monoclinic Na2In2B2P4O18H2 (P2_1/c)
functional: r2SCAN
volume per atom: 11.2 Å³/atom
observed: volume 11.12 Å³/atom (diffraction)

rhombohedral HfAc3Rb3O8 (R-3m)
functional: r2SCAN
volume per atom: 21.0 Å³/atom

Hf6MoAl (I4/mmm)
functional: r2SCAN
volume per atom: 20.4 Å³/atom

rhombohedral Sc4MgYSe8 (R3m)
functional: r2SCAN+rVV10
volume per atom: 25.6 Å³/atom

hexagonal Co3Ti2Si (P6_3/mmc)
functional: r2SCAN
volume per atom: 12.1 Å³/atom

tetragonal ZnAu2LaSi (I-4m2)
functional: r2SCAN
volume per atom: 20.4 Å³/atom

monoclinic InCu3Pd6 (P2_1/m)
functional: r2SCAN
volume per atom: 14.4 Å³/atom

orthorhombic TiMg2GeN4 (Pmn2_1)
functional: r2SCAN
volume per atom: 12.1 Å³/atom

cubic rubidium chloride (Pm-3m)
functional: r2SCAN+rVV10
volume per atom: 29.3 Å³/atom
observed: RbCl (Fm-3m): volume 35.63 Å³/atom (diffraction)

monoclinic cobalt diphosphide (P2_1/c)
functional: r2SCAN
volume per atom: 12.9 Å³/atom

orthorhombic Au3Pd4Y (Pmma)
functional: r2SCAN
volume per atom: 17.1 Å³/atom

orthorhombic GaZnAuTi (Pmmm)
functional: r2SCAN
volume per atom: 15.6 Å³/atom

trigonal RuRhKCl6 (P312)
functional: r2SCAN+rVV10
volume per atom: 25.1 Å³/atom

tetragonal ordered Zr0.8Ti0.2Fe (P4/mmm)
functional: r2SCAN
volume per atom: 16.1 Å³/atom

hexagonal K2Mn3V2O11C (P6_3/m)
functional: r2SCAN+U
volume per atom: 13.7 Å³/atom
observed: volume 13.81 Å³/atom (293 K, diffraction)

tetragonal MnTlLiBr4 (I-4)
functional: r2SCAN+U+rVV10
volume per atom: 31.1 Å³/atom

Eu2(CN2)Br2 (C2/m)
functional: r2SCAN
volume per atom: 22.3 Å³/atom

orthorhombic ScLiK2P2 (Ibam)
functional: r2SCAN+rVV10
volume per atom: 25.1 Å³/atom

monoclinic PuTl2GeSe4 (P2/m)
functional: r2SCAN+rVV10
volume per atom: 27.8 Å³/atom

monoclinic ThPo2I2 (C2/m)
functional: r2SCAN+rVV10
volume per atom: 41.1 Å³/atom

CaIrGa (Imma)
functional: r2SCAN
volume per atom: 18.1 Å³/atom

tetragonal SnPd15Y4 (P4/mmm)
functional: r2SCAN
volume per atom: 16.9 Å³/atom

C6H24N4O8 (P-1)
functional: r2SCAN+rVV10
volume per atom: 7.5 Å³/atom
observed: volume 8.08 Å³/atom (296 K, diffraction)

GdIr2B2 (Fddd)
functional: r2SCAN
volume per atom: 14.7 Å³/atom
observed: volume 14.56 Å³/atom (diffraction)